DFT results

## Al1 In1 N2 (space group R3m, no. 160), (0001) biaxial strain, ε∥ = +1.6%, ε⊥ = 0
DFT (PBE) results
theoretical band gap: 0.82 eV
experiment: Al0.5In0.5N (alloy, wurtzite, P63mc): optical gap 2.56 eV (film, sputtered on sapphire, degenerate n-type 10^20-10^21 cm-3, Burstein-Moss shifted)

## Mg1 S1 Se1 Zn1 (space group Pmm2, no. 25)
DFT (PBEsol) results
theoretical band gap: 1.97 eV

## rock-salt PbSe (space group Fm-3m), -3% uniaxial strain along [001], other dimensions held
GW (G₀W₀@PBE) results
theoretical band gap: 0.45 eV
experiment: unstrained PbSe (Fm-3m): band gap 0.27 eV (approximate)

## wurtzite BP (space group P63mc)
B3LYP results
theoretical band gap: 2.55 eV
experiment: BP (F-43m): band gap 2.0 eV (298 K)

## cesium calcium hydride (CsCaH₃) (space group Pm3̄m, no. 221)
GW (G₀W₀@PBE) results
theoretical band gap: 5.54 eV

## Ag1 O2 Y1 (space group P6₃/mmc, no. 194)
GW (G₀W₀@PBE) results
theoretical band gap: 4.14 eV

## antiperovskite Sr3NSb (space group Pm-3m), +2.4% biaxial strain in the (111) plane, other dimensions held
WC results
theoretical band gap: 0.27 eV
experiment: unstrained Sr3NSb (Pm-3m): band gap 1.15 eV (powder, diffuse reflectance)

## antifluorite lithium sulfide
DFT (LDA) results
theoretical band gap: 4.15 eV

## D022-TiGa3 (space group I4/mmm)
revPBE results
theoretical band gap: 0.00 eV
experiment: band gap 0 eV (tetragonal, a metal, no gap)

## face-centered tetragonal indium, (001)-plane biaxial strain: +1%
PBEsol+SOC results
theoretical band gap: 0.00 eV
experiment: unstrained In (I4/mmm): band gap 0 eV (a metal, no gap)

## CrB-type nickel monoboride, (001)-plane biaxial strain: +1%
LDA (VWN) results
theoretical band gap: 0.00 eV
experiment: unstrained NiB (Cmcm): band gap 0 eV (metallic, no gap)

## hexagonal zinc telluride (space group P6₃mc, no. 186)
DFT (PBEsol) results
theoretical band gap: 1.28 eV
experiment: ZnTe (P63mc): band gap 2.3 eV (nanostructure, micro-photoluminescence of single nanowires at room temperature)